[DFT (r2SCAN)] TiMoSi [P-62m], on the lattice of TiCoSi: DOS within ~0.2 eV of E_F = 0.803 states/eV per atom
[DFT (LDA)] Ga1 In2 S4 [P3m1]: DOS within ~0.2 eV of E_F = 0.423 states/eV per atom
[rev-vdW-DF2] Ge1 S1 Se1 Sn1 [Pm]: mean atomic volume = 24.1 Å³/atom
[DFT (LDA)] W3VS5Se3 [P3m1] (remark: doubtful: it includes the strain energy of another functional's geometry): E_f = -0.88 eV per atom
[HSEsol] Cl1 V1 [Fm3̄m] (remark: not the ground state): largest local magnetic moment (spin contribution) = 3.247 μB
[DFT (PBEsol)] Al1 As1 In2 P2 [P3m1] (remark: without LO-TO splitting): highest optical phonon frequency at Γ = 418 1/cm
[DFT (r2SCAN)] Li1 O1 S1 V1 [P3m1] (remark: doubtful): DOS within ~0.2 eV of E_F = 0.291 states/eV per atom
[DFT (PBE)] S1 Se1 Zn2 [Cm]: mean atomic volume = 21.7 Å³/atom
[DFT (r2SCAN)] Al2 Ni1 Ti1 [Fm3̄m]: DOS within ~0.2 eV of E_F = 0.637 states/eV per atom, ⟨v_F⟩ = 3.202 10⁵ m/s, spin polarisation in the vicinity of the Fermi level = 47.95 %, largest local magnetic moment (spin contribution) = 1.187 μB
[PET-OMat-S (machine-learned potential)] Zn8Se7Te [R3m]: G_H = 26.63 GPa, aggregate Young's modulus Y (VRH) = 68.55 GPa, c11 = 95.71 GPa, c12 = 35.93 GPa, c13 = 29.29 GPa, c33 = 102.7 GPa
[LDA+U] O6 Pb2 Sc1 Ta1 [Amm2]: mean atomic volume = 13.2 Å³/atom
[DFT (PBE)] Cr5VC4 [P-3m1]: DOS within ~0.2 eV of E_F = 0.889 states/eV per atom
[PET-OMAD-S (machine-learned potential)] As2 Ga4 P1 Sb1 [R3m]: E_f = -0.25 eV per atom
[DFT (PBE)] Na2AgCuO4 [Amm2], +0.5% biaxial strain in the (100) plane: mean atomic volume = 14.9 Å³/atom
[SCAN] VTaSi2 [Pmmm]: DOS within ~0.2 eV of E_F = 0.551 states/eV per atom, ⟨v_F⟩ = 5.611 10⁵ m/s
[DFT (r2SCAN)] rutile GeO₂: E_f = -1.82 eV per atom [measured: formation enthalpy -580.1 kJ/mol (298.15 K)]
[DFT (PBE)] Ba2 Co1 H6 O6 [P2₁/c], (010) plane strained biaxially by +1.2%: maximum first-shell bond length around cobalt = 2.128 Å, strain perpendicular to the (010) plane = -1.148 %
[BLYP] Al1 C4 Ta3 [Cmmm]: E_f = -0.46 eV per atom
[DFT (PBEsol)] LaSc2LuO6 [R3]: lowest Γ-point phonon frequency excluding acoustic modes (imaginary reported as negative) = 111.8 1/cm
[mBJ] Mg2 O3 Zn1 [P6̄m2], (0001) plane strained biaxially by +0.5%: average electron effective mass = 0.44 m0
[SevenNet-0 (machine-learned potential)] GaAlPSb [Pmm2]: G_H = 21.64 GPa, aggregate Young's modulus Y (VRH) = 57.89 GPa, Poisson's ratio (Hill) = 0.338, Vickers hardness (empirical model) = 3.267 GPa, longitudinal acoustic velocity (polycrystalline average) = 4.605 km/s, polycrystalline transverse sound velocity = 2.279 km/s
[PBE0] Si3 Sn1 [P3̄m1], (101̄0) plane strained biaxially by -0.5%: calculated electronic band gap = 1.06 eV
[LDA+SOC] F3 In1 [Pm3̄m] (remark: doubtful: it includes the strain energy of another functional's geometry): E_f = -2.65 eV per atom [measured: F3 In1 (R-3c): formation enthalpy -1189 kJ/mol]
[r2SCAN+D3(BJ)] Mg1 O6 Sn5 [P4mm]: density = 5.713 g/cm^3, nearest-neighbor distance averaged over all atoms = 2.154 Å, unit-cell parameter a = 3.820 Å, unit-cell edge length c = 14.22 Å, avg. NN distance at the Mg site (4 neighbors) = 1.962 Å